Calculated properties

When SiO2 (P42/mnm) is measured, the highest zone-centre phonon is 966.2 cm⁻¹ (Raman).
Task: estimate the LDA result for silicon dioxide (SiO2) (C222_1, no. 20) (remark: without LO-TO splitting).
Answer: maximum zone-center phonon frequency (no LO-TO splitting) 1255 cm⁻¹

Q: What does PBEsol give for RhCu3 (Cmmm) (-0.75% biaxial strain in the (001) plane) (remark: without LO-TO splitting)?
A: The maximum zone-center phonon frequency (no LO-TO splitting) is 285 cm⁻¹.

Task: estimate the PBEsol result for C11b Hf2Cu (biaxially strained by -0.8% in the (001) plane) (remark: without LO-TO splitting).
Answer: maximum zone-center phonon frequency (no LO-TO splitting) 162 cm⁻¹

Q: What does PET-OMat-S (machine-learned potential) give for Al1 Cu1 (P4/mmm, no. 123) (remark: without LO-TO splitting)?
A: The maximum zone-center phonon frequency (no LO-TO splitting) is 256 cm⁻¹.

Q: What does PBE give for Cu2GeO2 (C2/c) (remark: without LO-TO splitting)?
A: The maximum zone-center phonon frequency (no LO-TO splitting) is 563 cm⁻¹.

Q: What does PBEsol give for L10 titanium monoaluminide (remark: without LO-TO splitting)?
A: The maximum zone-center phonon frequency (no LO-TO splitting) is 312 cm⁻¹.

Q: What does PET-OMat-S (machine-learned potential) give for SrSi2 (P4132) (-1.5% biaxial strain in the (111) plane) (remark: without LO-TO splitting)?
A: The maximum zone-center phonon frequency (no LO-TO splitting) is 420 cm⁻¹.

Task: estimate the revPBE result for Li2 Mg1 Pb1 (Fm-3m, no. 225) (remark: without LO-TO splitting).
Answer: maximum zone-center phonon frequency (no LO-TO splitting) 294 cm⁻¹